First-principles data

## orthorhombic SiO$_{2}$ [C222$_{1}$]
r2SCAN0 results
calculated minimum direct band gap: 8.61 eV
ρ: 2.23 g/cc
observed: density = 2.26 g/cm³ (α-tridymite); SiO2 (P42/mnm): optical gap = 8.75 eV (single crystal, 290 K, optical absorption threshold)

## orthorhombic MnTeO$_{3}$ [Pnma]
r2SCAN+U+rVV10 results
volume per atom: 13 Å³ per atom

## tetragonal K$_{2}$NiCoF$_{6}$ [P4/mmm]
r2SCAN+U results
E$_{f}$: -2.7 eV per atom

## hexagonal La$_{3}$Pd$_{3}$GaP$_{2}$ [P6$_{3}$/mmc]
r2SCAN meta-GGA results
ρ: 7.30 g/cc
cohesive energy per atom: 4.97 eV per atom
Fermi-level density of states: 0.39 per eV per atom

## Ca3LaSbTe3 [Pmma]
a fit to the RPA's screening (on r2SCAN's bands) results
screening wavenumber: 1.17 Å⁻¹

## monoclinic Li$_{2}$PbO$_{2}$ [P2$_{1}$/m]
r2SCAN meta-GGA results
E$_{f}$: -1.7 eV per atom

## orthorhombic LiNiF$_{3}$ [Pnma]
DFT-LDA results
ρ: 4.40 g/cc

## tetragonal V$_{3}$O$_{6}$(AsO$_{4}$) [P$\bar{4}$m2]
HSE06 hybrid DFT results
calculated bandgap energy: 3.0 eV